Formula  Symmetry  Case  Functional  Remark  Result  lab value
YTaN2  P6_3/mmc, hexagonal  -  DFT-HSE06  -  calculated band gap 0.00 eV  -
Lu2NbVCo8  P-4m2  1 + 1 superlattice  DFT-r2SCAN  -  net magnetic moment μ 1.06 μB/atom  -
TiNbCo4  F-43m  1 + 1 superlattice  MN15-L  doubtful  net magnetic moment μ 0.61 μB/atom  -
GaVO4  I-4, tetragonal  -  DFT-HSE06  -  strong-absorption onset (α = 10 μm⁻¹) 5.414 eV; reflectance R at λ = 589 nm 6.061 %; optical constant n at 589 nm 1.653; extinction coefficient at 589 nm 0.000; optical constant n at 193 nm 1.730; extinction coefficient at 193 nm 0.196  -
Mn2Ga2Se5  -  freestanding sheet, parallel-stacked bilayer with Se directly above non-interfacial Se  r2SCAN+rVV10  -  vacuum work function 4.07 eV  -
AlN  F-43m  -  PET-OMat-S (machine-learned potential)  -  average volume per atom 10.7 A^3/atom  AlN (P63mc): volume = 10.43 Å³/atom (diffraction)
NdPt2Si2  I4/mmm  -  MACE-MPA-0 (machine-learned potential)  -  average volume per atom 17.9 A^3/atom  -
In2GaAlSb2As2  Cm  4 + 4 superlattice  DFT-r2SCAN  -  average volume per atom 28.7 A^3/atom  -
2H Cu3Al martensite  -  -  DFT-PBEsol  -  enthalpy of formation -0.21 eV atom⁻¹  Cu3Al (phase not stated): formation enthalpy = -16.8 kcal/mol (298 K)
InSeH  Pm, monoclinic  -  r2SCAN+D3(BJ)  -  direction-averaged hole mass mh (harmonic mean) 2.380 m_0  -
Zr8Rh2FeNi  P422, tetragonal  SL with (m, n) = (1, 1)  DFT-r2SCAN  -  average volume per atom 19.2 A^3/atom  -
YAuCd  P4/mmm, tetragonal  -  OFR2  -  enthalpy of formation -0.57 eV atom⁻¹  -